Computed values

Compound  Space group  System  Method  Remark  Result  experiment
cubic perovskite SrNbO3  Pm-3m  -  SevenNet-0 (machine-learned potential)  -  volume 13.7 Å³/atom  SrNbO3 (Pnma): volume = 13.07 Å³/atom (diffraction)
TaNbN2  P-6m2  (11-20) surface, 6.0 Å film  PBE  -  density of states within about 0.2 eV of the Fermi level 0.584 states/eV per atom  -
TiSb2  I4/mcm  (101) surface, 4.3 Å thick layer  PBEsol  -  mean distance to the nearest neighbour 2.770 Å; distance between the film's outermost nuclei 3.362 Å; shortest distance between two atoms 2.761 Å  -
L12 Pt3Cd  -  (111) surface, 6.9 Å thick layer  vdW-DF-C09  -  density of states within about 0.2 eV of the Fermi level 0.984 states/eV per atom  -
LaY3P4  I4/mmm  -  PBE  -  formation energy -1.61 eV/atom  -
WMoS2Te2  Cm  ultrathin sheet, N = 3 layers  LDA  doubtful  ionization potential 5.14 eV  -
C40 NbSi2  P6422  (0001) surface, 8.8 Å thick layer  revPBE  -  density of states within about 0.2 eV of the Fermi level 0.764 states/eV per atom  -
NaCrSe2  R-3m  neutral Na vacancy (VNa), 28-atom supercell, referenced to the pure elements  PET-OMat-S (machine-learned potential)  -  formation energy 1.70 eV  -
La2CdSi  Amm2  (010) surface, 9.1 Å thick layer  PBE  -  surface energy 0.89 J/m2  -
InI  Cmcm  ultrathin sheet, N = 3 layers  LDA  -  electron affinity 3.56 eV  -
Ir2SbAsS2  P21  (001) surface, 5.9 Å thick layer  PBE  doubtful: it includes the strain energy of another functional's geometry  surface energy 1.05 J/m2  -
RuNi  P4/mmm  -  r²SCAN  -  formation energy 0.19 eV/atom  -
wurtzite ZnO  P63mc  (10-10) surface, 5.6 Å film  PBEsol+D3(BJ)  -  surface energy 1.50 J/m2  -
FeBC  P63mc  (10-10) surface, 4.7 Å film  PBE  -  work function 4.68 eV  -
hcp Ti  -  (0001) surface, 11.5 Å thick layer  PW91  -  density of states within about 0.2 eV of the Fermi level 1.408 states/eV per atom  -
Li5CdAg6Sn4  Fmm2  -  PBE  -  volume 18.9 Å³/atom  -